Formula, Space group, System, observed, Theory, Result
trigonal SnP (tin monophosphide), P-3m1, -, -, PET-MAD-S 1.6 (machine-learned potential), G_Hill 17.37 GPa; modulus of elasticity (Hill average) 45.56 GPa; elastic constant C11 65.00 GPa; elastic constant C12 36.66 GPa; elastic constant C13 28.63 GPa; elastic constant C33 50.58 GPa
trigonal In₃Ga₂AlAs₆, P3m1, -, -, PET-OMat-S (machine-learned potential), G_Hill 29.32 GPa; modulus of elasticity (Hill average) 74.12 GPa; elastic constant C11 92.80 GPa; elastic constant C12 36.22 GPa; elastic constant C13 25.31 GPa; elastic constant C33 111.9 GPa
LaScCu2O4, C2/m, -, -, SevenNet-0 (machine-learned potential), G_Hill 26.94 GPa; modulus of elasticity (Hill average) 74.46 GPa; polycrystalline Poisson's ratio ν (Hill average) 0.382; longitudinal sound velocity vl (polycrystalline) 5.320 km/s; transverse acoustic velocity vT in polycrystalline form 2.326 km/s; θD from elastic constants 312.8 K
Sn2GeSiO8, Cmmm, -, -, MACE-MPA-0 (machine-learned potential), G_Hill 116.3 GPa; modulus of elasticity (Hill average) 293.7 GPa; polycrystalline Poisson's ratio ν (Hill average) 0.263; longitudinal sound velocity vl (polycrystalline) 7.722 km/s; transverse acoustic velocity vT in polycrystalline form 4.381 km/s; θD from elastic constants 659.3 K
hexagonal NbMo₃N₄, P-6m2, P-6m2 order with 12% unlike pairs, -, MACE-MPA-0 (machine-learned potential), G_Hill 186.7 GPa; modulus of elasticity (Hill average) 480.9 GPa; ω_max(Γ) of the simulation cell 617.4 1/cm; E − E(P-3m1 ordering) -1.066 meV per atom; polycrystalline Poisson's ratio ν (Hill average) 0.288; longitudinal sound velocity vl (polycrystalline) 8.405 km/s
omeiite (OsAs2), Pnnm, -, -, DFT-r2SCAN, G_Hill 135.5 GPa; modulus of elasticity (Hill average) 325.5 GPa; polycrystalline Poisson's ratio ν (Hill average) 0.201; longitudinal sound velocity vl (polycrystalline) 5.720 km/s; transverse acoustic velocity vT in polycrystalline form 3.498 km/s
HfZr2N3, P21/m, -, -, PET-MAD-S 1.6 (machine-learned potential), G_Hill 130.7 GPa; modulus of elasticity (Hill average) 325.1 GPa; ω_max(Γ) of the simulation cell 497.5 1/cm; E − E(P2/m ordering) -3.837 meV per atom; polycrystalline Poisson's ratio ν (Hill average) 0.244; longitudinal sound velocity vl (polycrystalline) 6.440 km/s
SrVO2Se, P4/mmm, -, -, PET-OMat-S (machine-learned potential), G_Hill 42.91 GPa; modulus of elasticity (Hill average) 112.1 GPa; elastic constant C11 178.8 GPa; elastic constant C12 159.5 GPa; elastic constant C13 25.00 GPa; elastic constant C33 145.8 GPa
Tl, P63/mmc, -, "shear modulus 2.67 GPa, Young's modulus 7.9 GPa (293 K, low reliability), C11 41.9 GPa (hexagonal, single crystal, 298 K), C12 36.6 GPa (hexagonal, single crystal, 298 K), C13 29 GPa (single crystal, 300 K, ultrasonic pulse-echo), C33 52.8 GPa (single crystal, 300 K, ultrasonic pulse-echo)", PET-OMat-S (machine-learned potential), G_Hill 2.49 GPa; modulus of elasticity (Hill average) 7.26 GPa; elastic constant C11 30.39 GPa; elastic constant C12 26.40 GPa; elastic constant C13 25.84 GPa; elastic constant C33 36.60 GPa
cubic Co₄Ti₃Al, Im-3m, -, -, MACE-MPA-0 (machine-learned potential), G_Hill 60.76 GPa; modulus of elasticity (Hill average) 162.3 GPa; elastic constant C11 216.4 GPa; elastic constant C12 138.7 GPa; elastic constant C44 82.00 GPa; polycrystalline Poisson's ratio ν (Hill average) 0.336
trigonal ordered In₀.₅Al₀.₅N, P3m1, -, -, DFT-PBE, G_Hill 71.96 GPa; modulus of elasticity (Hill average) 186.2 GPa; elastic constant C11 248.4 GPa; elastic constant C12 98.72 GPa; elastic constant C13 90.85 GPa
rhombohedral elemental bismuth, R-3m, -, "shear modulus 12 GPa (cast), Young's modulus 31.7 GPa (298 K), C11 62.8 GPa (single crystal, 298 K), C12 24.9 GPa (trigonal, single crystal, 298 K, adiabatic), C13 24.7 GPa (single crystal, ultrasonic pulse echo), C33 38.1 GPa (trigonal, single crystal, 293 K, ultrasonic)", PET-OMat-S (machine-learned potential), G_Hill 11.02 GPa; modulus of elasticity (Hill average) 29.18 GPa; elastic constant C11 54.23 GPa; elastic constant C12 21.13 GPa; elastic constant C13 15.76 GPa; elastic constant C33 39.32 GPa
Ti4CN3, Pmmm, -, -, MACE-MPA-0 (machine-learned potential), G_Hill 193.7 GPa; modulus of elasticity (Hill average) 469.3 GPa
rhombohedral Zr₂FeAu₃, R-3m, -, -, PET-OMat-S (machine-learned potential), G_Hill 37.94 GPa; modulus of elasticity (Hill average) 104.3 GPa; elastic constant C11 176.3 GPa; elastic constant C12 122.0 GPa; elastic constant C13 111.0 GPa; elastic constant C33 208.3 GPa
zinc-blende GaN, F-43m, -, "C11 285 GPa (4.7 K, picosecond acoustics); GaN (F-43m): Young's modulus 293 GPa (film, Berkovich nanoindentation), C12 149 GPa (film, 515 nm, 295 K, surface Brillouin scattering), C44 157.7 GPa (film, 515 nm, 295 K, surface Brillouin scattering); GaN (P63mc): shear modulus 118 GPa", GFN1-xTB (tight binding), G_Hill 54.50 GPa; modulus of elasticity (Hill average) 137.8 GPa; elastic constant C11 147.6 GPa; elastic constant C12 72.42 GPa; elastic constant C44 69.91 GPa
Hg5S3Se2, R3m, -, -, MACE-MPA-0 (machine-learned potential), G_Hill 13.64 GPa; modulus of elasticity (Hill average) 37.07 GPa; elastic constant C11 62.64 GPa; elastic constant C12 37.19 GPa; elastic constant C13 29.51 GPa; elastic constant C33 75.50 GPa
monoclinic Ge₅HfN₈, Pm, -, -, PET-MAD-S 1.6 (machine-learned potential), G_Hill 37.32 GPa; modulus of elasticity (Hill average) 104.1 GPa
face-centered cubic scandium, -, -, "Sc (P63/mmc): Poisson's ratio 0.27 (polycrystal, 298 K), longitudinal speed of sound 5.57 km/s (polycrystal, transducer transit time), transverse speed of sound 3.07 km/s (polycrystal, transducer transit time); Sc (hexagonal, P63/mmc): Young's modulus 74.4 GPa; Sc (α, P63/mmc): shear modulus 29.7 GPa", MACE-MPA-0 (machine-learned potential), G_Hill 26.12 GPa; modulus of elasticity (Hill average) 66.56 GPa; structural energy difference ΔE relative to the hcp phase 51.69 meV per atom; polycrystalline Poisson's ratio ν (Hill average) 0.274; longitudinal sound velocity vl (polycrystalline) 5.273 km/s; transverse acoustic velocity vT in polycrystalline form 2.941 km/s
rhombohedral PbSc₂Te₄, R-3m, -, -, DFT (LDA), G_Hill 19.80 GPa; modulus of elasticity (Hill average) 50.19 GPa; elastic constant C11 74.34 GPa; elastic constant C12 22.25 GPa; elastic constant C13 20.22 GPa
orthorhombic HfSiO₄ (hafnium(IV) silicate), Cmmm, -, "HfSiO4 (I41/amd): Young's modulus 297 GPa (powder, nanoindentation)", DFT-PBE, G_Hill 131.6 GPa; modulus of elasticity (Hill average) 334.2 GPa; polycrystalline Poisson's ratio ν (Hill average) 0.269; longitudinal sound velocity vl (polycrystalline) 7.594 km/s; transverse acoustic velocity vT in polycrystalline form 4.266 km/s
B1 yttrium monoantimonide, -, on the lattice of YBi, -, CHGNet 0.3.0 (machine-learned potential), G_Hill 10.19 GPa; modulus of elasticity (Hill average) 27.79 GPa; elastic constant C11 50.79 GPa; elastic constant C12 25.54 GPa; elastic constant C44 8.83 GPa; polycrystalline Poisson's ratio ν (Hill average) 0.364
B2 AgSc, Pm-3m, -, -, PET-OMat-S (machine-learned potential), G_Hill 23.00 GPa; modulus of elasticity (Hill average) 62.74 GPa; elastic constant C11 89.69 GPa; elastic constant C12 70.57 GPa; elastic constant C44 40.80 GPa; polycrystalline Poisson's ratio ν (Hill average) 0.364
trigonal ordered Hg₀.₅Cd₀.₅Se, P3m1, -, -, PET-OMat-S (machine-learned potential), G_Hill 14.81 GPa; modulus of elasticity (Hill average) 39.76 GPa; elastic constant C11 63.19 GPa; elastic constant C12 35.62 GPa; elastic constant C13 27.50 GPa; elastic constant C33 72.00 GPa
monoclinic GeHf₂O₆, C2, -, -, MACE-MPA-0 (machine-learned potential), G_Hill 12.62 GPa; modulus of elasticity (Hill average) 31.50 GPa; polycrystalline Poisson's ratio ν (Hill average) 0.247; longitudinal sound velocity vl (polycrystalline) 2.822 km/s; transverse acoustic velocity vT in polycrystalline form 1.635 km/s; θD from elastic constants 197.3 K